V2Zn5In (C222, orthorhombic) was studied in DFT (PBEsol), where its volume equals 15.1 Å³ per atom.

Within PBEsol+D3(BJ), SC16 GaAs (biaxially strained by +1.5% in the (111) plane) is found to have a volume of 20.7 Å³ per atom. As measured, unstrained GaAs (F-43m) has a volume of 22.59 Å³/atom (diffraction).

SiP (R3m) was studied in rev-vdW-DF2, where its volume equals 20.5 Å³ per atom. Experiment gives SiP (Cmc21) a volume of 20.64 Å³/atom (293 K, diffraction).

K4LiI5 (R-3m) was studied in DFT (r2SCAN), where its volume equals 40.9 Å³ per atom.

Within hybrid DFT (HSE06), LaLuZrGa2 (I-4m2) (at 2 GPa) is found to have a volume of 24.5 Å³ per atom.

AgCu5 (P4/mmm, tetragonal) was studied in hybrid DFT (HSE06), where its volume equals 13.0 Å³ per atom.

Within hybrid DFT (HSE06), NbAl4 (R-3m, rhombohedral) is found to have a volume of 16.9 Å³ per atom.

Within DFT (r2SCAN), In2MnHgF6 (Fm-3m, cubic) is found to have a volume of 18.8 Å³ per atom.

Within DFT (r2SCAN), Sn3Ge3Pb2 (R3m, rhombohedral) is found to have a volume of 32.0 Å³ per atom.

Cs2Be2Br5Cl (Cm) was studied in DFT (r2SCAN), where its volume equals 33.3 Å³ per atom.

RbBiSeTe (R3m, rhombohedral) was studied in PET-MAD-S 1.6 (machine-learned potential), where its volume equals 35.8 Å³ per atom.

Cd2ZnTe3 (P3m1, trigonal) was studied in SevenNet-0 (machine-learned potential), where its volume equals 34.1 Å³ per atom.

Within DFT (r2SCAN), W2NiPt (Pmmm) is found to have a volume of 14.3 Å³ per atom.

Within BEEF-vdW, Ni2BiPTe2 (Pm, monoclinic) is found to have a volume of 23.0 Å³ per atom.

Within PET-MAD-S 1.6 (machine-learned potential), MgTaPt6 (Cmmm, orthorhombic) is found to have a volume of 15.5 Å³ per atom.

Within hybrid DFT (HSE06), VNi5 (P4/mmm, tetragonal) (remark: doubtful) is found to have a volume of 11.2 Å³ per atom.